When CdInAsTe [R3m] is calculated with r2SCAN, the lowest optical phonon at the zone centre (negative if imaginary) is 34.71 cm⁻¹.
We ran LDA on Ti2SiMoC4 [P3m1] (-3% biaxial strain in the (0001) plane, other dimensions held) and found that its calculated band gap is 0.00 eV.
We ran LDA on ordered Zr0.75Ti0.25Sb0.5As0.5 [P-6m2] and found that its density of states within about 0.4 eV of the Fermi level is 0.397 states/eV per atom.
We ran MACE-MPA-0 (machine-learned potential) on RhPt2AlGa [Cmmm] (under biaxial strain of +2.4% in the (100) plane) and found that its volume is 15.3 Å³/atom.
When TiAuNiGa [F-43m] (on the lattice of TiPdNiGa) is calculated with LAK, the density of states within about 0.2 eV of the Fermi level is 0.551 states/eV per atom, the mean Fermi velocity is 4.308 10⁵ m/s and the largest spin moment on one atom is 0.000 μB.
We ran HISS on Sn3Be2Se4Te [R3m] (on the lattice of Cd3Be2Se4Te) and found that its density of states within about 0.2 eV of the Fermi level is 0.213 states/eV per atom.
Experimentally, NbO2 (I41/a) has a band gap of 0.88 eV. We ran HSE06 on niobium dioxide (NbO2) [Fm-3m] (remark: doubtful: a missing or small moment may come from starting with too little spin, or none) and found that its calculated band gap is 0.00 eV.
When PbGeSO6 [P312] is calculated with PBEsol, the static dielectric constant is 20.8.
We ran PBEsol on Sc3SbIn2F14 [Imm2] (at 15 GPa) and found that its volume is 12.9 Å³/atom.
When unstrained C6H8Cl2N2Pd (P2/c) is measured, the volume is 11.60 Å³/atom (296 K, diffraction). We ran r2SCAN+rVV10 on C6H8Cl2N2Pd [P2/c] (+2% biaxial strain in the (010) plane) and found that its volume is 11.6 Å³/atom.
We ran r2SCAN on Ru8Al [I4/mmm] and found that its formation energy is 0.28 eV/atom.
We ran MGGAC on C6Cl2N4S2 [P21/c] and found that its calculated band gap is 1.48 eV.
We ran r2SCAN+D3(BJ) on Ti2PtS6 [P-3m1] (on the lattice of Hf2PtS6) and found that its mean distance to the nearest neighbour is 2.444 Å and its mean distance from the Ti site to its 6 nearest neighbours is 2.466 Å.
We ran PBEsol+SOC on CePt2Zn3 [P6/mmm] (under biaxial strain of -1% in the (0001) plane) and found that its density of states within about 0.2 eV of the Fermi level is 1.396 states/eV per atom, its largest spin moment on one atom is 0.095 μB and its largest orbital moment on one atom, in size is 0.046 μB.
We ran SevenNet-0 (machine-learned potential) on W2CoPd4Cu [P4/mmm] and found that its lowest optical phonon at the zone centre (negative if imaginary) is 37.60 cm⁻¹.
We ran mBEEF on Pt2Cu2Ga [R-3m] and found that its density of states within about 0.2 eV of the Fermi level is 0.539 states/eV per atom.
When Ca2HfSnPN3 [Pm] is calculated with HSE06 (remark: doubtful), the calculated band gap is 0.32 eV.
We ran r2SCAN0 on In2Al4As5Sb [P3m1] (+1% biaxial strain in the (0001) plane, other dimensions held) and found that its calculated smallest direct gap is 2.021 eV.
When IrNiCu2 [C2/m] (under biaxial strain of +2% in the (100) plane) is calculated with HSE12s+SOC, the density of states within about 0.2 eV of the Fermi level is 0.372 states/eV per atom and the mean Fermi velocity is 5.068 10⁵ m/s.
In experiments on SiO2 (amorphous), the electron mass is 0.5 m_e (film, tunnelling effective mass, thermally grown thin oxide, Fowler-Nordheim tunnelling). When silica (SiO2) [Ama2] (pressurized to 16 GPa) is calculated with mBJ, the mean electron effective mass is 0.57 m_e.
When Sn3SiC [Ima2] (pressurized to 4 GPa) is calculated with PBEsol, the volume is 19.3 Å³/atom.
We ran rVV10 on AlB2-type chromium diboride (+1% strain along the [0001] axis, no transverse cell relaxation) and found that its net magnetic moment is 0.00 μB/atom.
When GeTe (R3m) is measured, the optical gap is 0.8 eV (crystalline, approximate absorption edge, probably Burstein-shifted above the true gap). When cubic GeTe [Fm-3m] is calculated with r2SCAN+SOC (remark: doubtful: the gap is so narrow that the bands may be crossed or inverted), the calculated band gap is 0.07 eV.
We ran PBEsol on Ca8Bi3PO2 [Amm2] and found that its formation energy is -1.61 eV/atom.